Computed values

Task: estimate the r2SCAN result for skutterudite cobalt triphosphide (remark: doubtful).
Answer: near-Fermi-level density of states (DOS, window half-width ≈ 0.4 eV) 0.033 states/eV per atom

Task: estimate the GFN1-xTB (tight binding) result for the point defect Vac_Ge^{0} (next to 3 Ge and 1 Si) in Ge3Si2C (P3m1, No. 156) (simulation box of 24 atoms).
Answer: near-Fermi-level density of states (DOS, window half-width ≈ 0.4 eV) 0.273 states/eV per atom

Q: What does PBEsol give for the point defect Vac_In^{0} (site 3 of 4) in In3SbBi2 (Pmm2, No. 25) (simulation box of 24 atoms) (remark: doubtful)?
A: The near-Fermi-level density of states (DOS, window half-width ≈ 0.4 eV) is 0.405 states/eV per atom.

Q: What does PBE give for RuPdSi4 (R-3m, No. 166)?
A: The near-Fermi-level density of states (DOS, window half-width ≈ 0.4 eV) is 0.365 states/eV per atom.

Task: estimate the optB88-vdW result for TaWMoS6 (Cm, No. 8).
Answer: near-Fermi-level density of states (DOS, window half-width ≈ 0.4 eV) 0.280 states/eV per atom

Q: What does PBEsol give for the point defect Hf_Au in bcc gold (sublattice concentration 1/32)?
A: The near-Fermi-level density of states (DOS, window half-width ≈ 0.4 eV) is 0.281 states/eV per atom.

Q: What does LDA give for the point defect F_O (next to 2 Ru and 1 W) in RuWO5 (Amm2, No. 38) (10% F-doped)?
A: The near-Fermi-level density of states (DOS, window half-width ≈ 0.4 eV) is 0.232 states/eV per atom.

Q: What does PBE give for the point defect Zr_Ta in TaNb3 (Fm-3m, No. 225) (sublattice concentration 1/8)?
A: The near-Fermi-level density of states (DOS, window half-width ≈ 0.4 eV) is 1.409 states/eV per atom.

Task: estimate the revTPSS result for manganese diboride (P6/mmm, No. 191).
Answer: near-Fermi-level density of states (DOS, window half-width ≈ 0.4 eV) 0.226 states/eV per atom and highest spin moment of any atom 2.306 μ_B
Experimentally, it has an ordered moment of 2.6 μB (powder, for Mn, neutron diffraction).

Q: What does PBE give for the point defect Zr_Ba in Ba3C (P63/mcm, No. 193) (5.56% Zr-doped)?
A: The near-Fermi-level density of states (DOS, window half-width ≈ 0.4 eV) is 0.954 states/eV per atom.

Q: What does r2SCAN give for a neutral Zr vacancy (site 2 of 2) in ScInZr2N4 (R3m) (32-atom cell)?
A: The near-Fermi-level density of states (DOS, window half-width ≈ 0.4 eV) is 0.122 states/eV per atom.

Task: estimate the AM05 result for LiAuSn2 (P-3m1).
Answer: near-Fermi-level density of states (DOS, window half-width ≈ 0.4 eV) 0.353 states/eV per atom